How well do first-principles methods describe AgBiCr4O14 (I4)?

Volume
- calculated, r2SCAN: 14.68 Å³/atom
- calculated, PBE: 15.44 Å³/atom
- expt.: 14.67 Å³/atom (diffraction)